DFT results

* Cd1 Ni1 O4 Pt1 in P4_122, #91, temperature: 300, grain: 50, mass of: Pt, mass: 58.7: Boltzmann equation in r2SCAN+U, with Pt's mass set to 58.7 (remark: without scattering by spins) lattice thermal conductivity along b at 300 K by the Boltzmann equation in r2SCAN+U, with one element's mass changed 11.81 W/(m K), lattice thermal conductivity along c at 300 K by the Boltzmann equation in r2SCAN+U, with one element's mass changed 13.56 W/(m K), mean lattice thermal conductivity in grains of 50 nm at 300 K by the Boltzmann equation in r2SCAN+U, with one element's mass changed 4.22 W/(m K)
* Hf1 Mg1 O6 Te1 (11-22) in P312, #149: r2SCAN surface energy 1.51 J/m2
* C1 Ga1 Y3 in Pm-3m, #221, temperature: 300: self-consistent phonons (a learned potential corrected by r2SCAN, on DFT's structure as the potential relaxed it when warm) lowest static frequency in the superlattice at 300 K by SCPH in a potential corrected to r2SCAN -23 cm⁻¹, static frequency of the softest mode that doubles the cell at 300 K by SCPH in a potential corrected to r2SCAN -23 cm⁻¹, static frequency of the lowest optical mode at Γ at 300 K by SCPH in a potential corrected to r2SCAN 98 cm⁻¹, anharmonicity σ, with zero-point motion, at 300 K by SCPH in a potential corrected to r2SCAN 0.32, volume at 300 K by SCPH in a potential corrected to r2SCAN 23.03 Å³ per atom, anharmonicity σ, without zero-point motion, at 300 K by SCPH in a potential corrected to r2SCAN 0.31
* F4 Li1 Y1 in I4_1/a, #88, temperature: 300: Boltzmann equation in PET-MAD, on a structure that the potential relaxed and DFT didn't share of the lattice thermal conductivity that is tunnelling between modes at 300 K by the Boltzmann equation in a learned potential 9.00 %, share of the heat-carrying phonons' scattering that is by four-phonon collisions at 300 K by the Boltzmann equation in a learned potential 6.0 %, free path beyond which half of the heat is carried at 300 K by the Boltzmann equation in a learned potential 26.5 nm, lattice thermal conductivity along a at 300 K by the Boltzmann equation in a learned potential 5.27 W/(m K), lattice thermal conductivity along b at 300 K by the Boltzmann equation in a learned potential 5.27 W/(m K), lattice thermal conductivity along c at 300 K by the Boltzmann equation in a learned potential 6.53 W/(m K) [experimental value: thermal conductivity 7.2 W/(m K) (single crystal, in the basal plane), thermal conductivity 7.2 W/(m K) (along c, 300 K)]
* O5 V2 in C2/m, #12, temperature: 300: Boltzmann equation in PET-MAD, on a structure that the potential relaxed and DFT didn't share of the lattice thermal conductivity that is tunnelling between modes at 300 K by the Boltzmann equation in a learned potential 7.54 %, share of the heat-carrying phonons' scattering that is by four-phonon collisions at 300 K by the Boltzmann equation in a learned potential 16.5 %, free path beyond which half of the heat is carried at 300 K by the Boltzmann equation in a learned potential 12.8 nm, lattice thermal conductivity along a at 300 K by the Boltzmann equation in a learned potential 4.39 W/(m K), lattice thermal conductivity along b at 300 K by the Boltzmann equation in a learned potential 7.48 W/(m K), lattice thermal conductivity along c at 300 K by the Boltzmann equation in a learned potential 1.96 W/(m K) [experimental value: O5 V2 (Pmmn): thermal conductivity 4.4 W/(m K) (298 K)]
* Ir9 Lu2 Mg1 Sc6 in R-3, #148: r2SCAN bulk modulus 172 GPa
* Au3 Hf1 Pd2 in C2/m, #12: r2SCAN formation energy -0.42 eV/atom
* rutile TiO2 in P42/mnm: r2SCAN magnetic moment 0.00 μB/atom
* Ba2 Cl6 Fe4 O10 Pb1 Sr4 in P4/mmm, #123: r2SCAN+U largest atomic moment 3.81 μB, magnetisation 0.00 T, lead of parallel spins over the best other order -278 meV per magnetic atom
* Ca1 Nd3 Sc4 Te8 in R-3m, #166: r2SCAN volume 28.7 Å³/atom
* As12 Ba1 Cs11 Y1 Zr5 in P1, #1: HSE06 calculated band gap 1.21 eV
* Cu2H in P-3m1: r2SCAN+rVV10 calculated band gap 0.00 eV
* Al1 Gd2 O7 Sb1 (100) in Imma, #74: r2SCAN surface energy 1.27 J/m2
* B1 Nb2 Se1 in P6_3/mmc, #194: PBEsol density 7.74 g/cm³, energy above competing phases 38 meV/atom, states at Fermi level 0.35 per eV per atom
* CuN3 in I41/amd: MPB, on r2SCAN+rVV10 with the gap of HSE06 least pitch of two waveguides at 1550 nm 1325 nm
* ferroelectric LiTaO3 in R3c, #161: r2SCAN volume 10.5 Å³/atom [experimental value: volume 10.57 Å³/atom (293 K, diffraction)]